Stillinger-Weber (force field) predicts that Cd4HgS5 (space group Imm2) (+3% biaxial strain in (001), no Poisson relaxation) has an E_strain of 19.39 meV per atom and an average in-plane stress (σxx + σyy)/2 (tensile > 0) of 3.940 GPa.

As measured, CsCl (Pm-3m) has a highest zone-centre phonon of 101 cm⁻¹ (film, far-infrared transmission). DFT-PBEsol gives rock-salt CsCl (space group Fm-3m) (remark: without LO-TO splitting) a highest Γ-point phonon frequency of 98 cm⁻¹.

When As (Cmce) is measured, a = 3.65, b = 11, c = 4.47 Å (diffraction, on the paper's own axes). When As (arsenolamprite (orthorhombic, black phosphorus type), Cmce) at ambient pressure is measured, the density is 5.577 g/cm³ (calculated from X-ray cell, natural mineral). PBE+D3(BJ) predicts that As (space group Cmce) (at 0.5 GPa) has a lattice constant a of 3.744 angstrom, a b-axis lattice constant of 10.79 angstrom, a c of 4.231 angstrom, a calculated density of 5.823 g cm⁻³, an average nearest-neighbor distance of 2.492 angstrom and a min. As–1NN distance of 2.492 angstrom.

rev-vdW-DF2 predicts that SnGe4STe4 (space group R3m) (remark: doubtful) has a hole effective mass (harmonic mean over directions) of 0.187 mₑ.

PET-OMat-S (machine-learned potential) predicts that PdAg3Au2Sn2 (space group Pm) has a lowest zone-center optical phonon frequency (negative if imaginary) of 37.11 cm⁻¹.

DFT-PBE gives Ti2HF (space group P-4m2) a mean atomic volume of 11.5 Å3/atom.

DFT-PBEsol gives GaAlBN3 (space group P3m1) (P = 5 GPa) (remark: without LO-TO splitting) a highest Γ-point phonon frequency of 1097 cm⁻¹.

PBE0 gives HfZrO4 (space group P-4m2) (strained +6.75% in shear between [001] and [110]) a calculated band gap of 6.74 eV.

HSE03 gives a two-dimensional (2D) nanosheet of PbMnCl2I2 (strained +4.8% along both in-plane axes) a calculated band gap of 3.47 eV.

DFT-r2SCAN predicts that Ga2Al3BN6 (space group P3m1) (remark: doubtful: it includes the strain energy of another functional's geometry) has a ΔEf of -1.10 eV per atom.

PET-OMat-S (machine-learned potential) predicts that PbNbO3 (space group Pm-3m) (remark: without LO-TO splitting) has a highest Γ-point phonon frequency of 518 cm⁻¹.

DFT-PBE predicts that Al5BN6 (space group R3) has a calculated direct gap Eg,dir of 4.397 eV.

DFT-PBEsol predicts that MgCdSSe (space group R3m) (under uniaxial strain of +1.5% in the [11-20] direction) has a hole effective mass (harmonic mean over directions) of 0.389 mₑ, an E_strain of 0.754 meV per atom and an applied uniaxial stress (σ > 0 for tension) of 0.680 GPa.

DFT (LDA) gives GeSi4C5 (space group R3m) a mean atomic volume of 10.5 Å3/atom.

In the lab, GaAlO3 (alloy, R-3c) shows a band gap of 6.45 eV (film, XPS energy-loss onset). HSE06@PBE gives GaAlO3 (space group R-3) ((10-10)-plane biaxial strain: +2.4%) a calculated direct gap Eg,dir of 5.081 eV.

GW (G0W0@PBE) predicts that SrLaGaO4 (space group I4mm) has a calculated direct gap Eg,dir of 5.442 eV.